First-principles data

CaAg3Si2 in Cmmm, orthorhombic; PET-OMAD-S (machine-learned potential) (remark: without LO-TO splitting); highest zone-center phonon 318 cm⁻¹
Rb2MgZnF6 in Fm-3m, cubic; LDA; formation energy -3.1 eV per atom
Rh4Bi4Se3S in R3; PET-OMat-S+D3(BJ) (machine-learned potential); bulk modulus 116 GPa
HgIn2Te2Se2 in P2, monoclinic; HSE12; hole mass (harmonic mean over directions) 0.271 m_e; shear modulus (Hill average) 16.26 GPa; Young's modulus (Hill average) 41.51 GPa; highest zone-centre vibration of the computed cell 207.4 cm⁻¹; energy of mixing from HgIn2Se4 and HgIn2Te4 in the P-42m structure 6.622 meV/atom; Poisson's ratio (Hill average) 0.276
CsPdBr3 in C2/m, +1.5% biaxial strain in the (100) plane; r2SCAN+D3(BJ)-ATM; volume 37 Å³ per atom
ordered In0.2Al0.8P in Imm2, orthorhombic; PET-OMat-S (machine-learned potential); formation energy -0.5 eV per atom
AgYAl4 in Immm, orthorhombic, on the lattice of MgYAl4; HSEsol+SOC; theoretical band gap 0.0 eV
SrSnS2 in Pm, monoclinic; r²SCAN (remark: doubtful: the gap is so narrow that the bands may be inverted); electron effective mass 0.13 electron masses
AlB2PAs2 in Imm2, orthorhombic; PBEsol (remark: doubtful); mean electronic relative permittivity 10.65; long-wavelength refractive index (mean over directions) 3.264
Ni3In2Se2 in R-3m, rhombohedral, -2.25% biaxial strain in the (11-20) plane, other dimensions held; r2SCAN+rVV10; density of states within about 0.2 eV of the Fermi level 0.479 states/eV per atom; energy relative to the unstrained cell 11.90 meV/atom; mean in-plane stress, positive in tension -5.355 GPa
FeCu4In in F-43m, cubic; PBEsol (remark: not the ground state); magnetic moment 0.5 μB per atom
VWRhNi in Pmmm, orthorhombic, on the lattice of VWRhPt; r²SCAN; lowest optical phonon at the zone centre (negative if imaginary) 115.7 cm⁻¹
RuCuGa2 in P4/mmm, tetragonal; vdW-DF2; theoretical band gap 0.0 eV
MgPSe2Br in C2/m, monoclinic; PBEsol (remark: doubtful); mean electronic relative permittivity 9.649; mean lattice thermal conductivity at 300 K 1.401 W/(m K); mean lattice thermal conductivity at 300 K with a single isotope of each element 1.410 W/(m K); long-wavelength refractive index (mean over directions) 3.106
NiAgO2 in P2/m, monoclinic; r²SCAN; density 7.187 g/cm³; mean distance to the nearest neighbour 1.929 Å; lattice constant a 5.947 Å; lattice constant b 2.793 Å; lattice constant c 6.116 Å; β of the conventional cell 115.4 °
TiTaIn2 in P4/mmm, tetragonal; MACE-MPA-0 (machine-learned potential); shear modulus (Hill average) 53.06 GPa; Young's modulus (Hill average) 139.7 GPa; elastic constant C11 229.1 GPa; elastic constant C12 70.93 GPa; elastic constant C13 91.74 GPa; elastic constant C33 178.0 GPa
K4IClBr2 in I-4, tetragonal; r²SCAN; elastic constant C11 11.25 GPa; elastic constant C12 10.07 GPa; elastic constant C13 9.66 GPa; elastic constant C33 8.12 GPa; elastic constant C44 1.79 GPa
HfZr2Ni in P4/mmm, tetragonal; HSE06; volume 19 Å³ per atom
MoCl6 in P-31m, trigonal, at 1 GPa; rVV10 (remark: without LO-TO splitting); highest zone-center phonon 371 cm⁻¹
body-centered tetragonal In; vdW-DF2; density of states within about 0.2 eV of the Fermi level 0.661 states/eV per atom; mean Fermi velocity 10.65 10⁵ m/s; Drude plasma energy (mean over directions) 7.963 eV; Drude plasma energy (in the basal plane) 8.254 eV; Drude plasma energy (along c) 7.345 eV; resistivity times mean free path, ρλ (mean over directions) 9.083 10⁻¹⁶ Ω m²; vs experiment: plasma energy = 10.9 eV (unrestricted Drude plus two-Lorentz fit)
Hf2TiCoV4Ge4 in Amm2, orthorhombic; r²SCAN; volume 16 Å³ per atom
half-Heusler LiCdAs in F-43m; HSEsol; theoretical smallest direct gap 0.683 eV
Zr2InN in P6_3/mmc, hexagonal, +0.75% uniaxial strain along [0001]; r²SCAN; lowest optical phonon at the zone centre (negative if imaginary) 64.72 cm⁻¹
VCu3 in Pm-3m, cubic; PBEsol; volume 12 Å³ per atom
Pt3TeS5 in Cm, monoclinic, -3% uniaxial strain along [010]; r2SCAN+D3(BJ); energy relative to the unstrained cell 7.886 meV/atom; uniaxial stress, positive in tension -4.165 GPa
AuInS2 in Pmn2_1, orthorhombic; PET-OMAD-S (machine-learned potential); volume 24 Å³ per atom
ZrSiC2 in P6_3mc, hexagonal; MS-PBEl; formation energy 0.0 eV per atom
MnTiF6 in R-3, rhombohedral; AM05; largest spin moment on one atom 4.555 μB
fcc Ag, +1.5% biaxial strain in the (110) plane; r²SCAN; theoretical band gap 0.0 eV; vs experiment: unstrained Ag (Fm-3m): band gap = 0 eV (a metal, no gap)
ordered ZnS0.5Se0.5 in I-42d, tetragonal, +1% biaxial strain in the (110) plane; DD-RSH-CAM; theoretical smallest direct gap 3.238 eV
MoRuNi2 in I4/mmm; PET-OMat-S (machine-learned potential); bulk modulus 235 GPa
Cs3Rb3H3BrCl2 in Cm; AM05; volume 37 Å³ per atom